Calculated properties

| Formula | Symmetry | Method | Volume [Å3/atom] | lab value |
|---|---|---|---|---|
| B20 PdGa | - | DFT-PBEsol | 15 | volume = 14.68 Å³/atom (295 K, diffraction) |
| Bi2Ge3O9 | P63/m | vdW-DF-cx | 15 | volume = 14.86 Å³/atom (diffraction) |
| tetragonal intermetallic Nb5Ga3 | I4/mcm | DFT-PBEsol | 16 | volume = 16.78 Å³/atom (diffraction) |
| La3Ni | Pnma | LAK | 34 | - |
| cubic thallium vanadium sulfide Tl3VS4 | I-43m | revPBE | 30 | volume = 26.41 Å³/atom (diffraction) |
| wurtzite-derived BeSiN2 | - | r2SCAN+D3 | 8 | volume = 8.36 Å³/atom (diffraction) |
| marcasite-type RuSb2 | - | DFT-PBEsol | 21 | volume = 21.05 Å³/atom (diffraction) |
| AgAsSe2 | R-3m | r2SCAN-L | 22 | volume = 22.54 Å³/atom (diffraction) |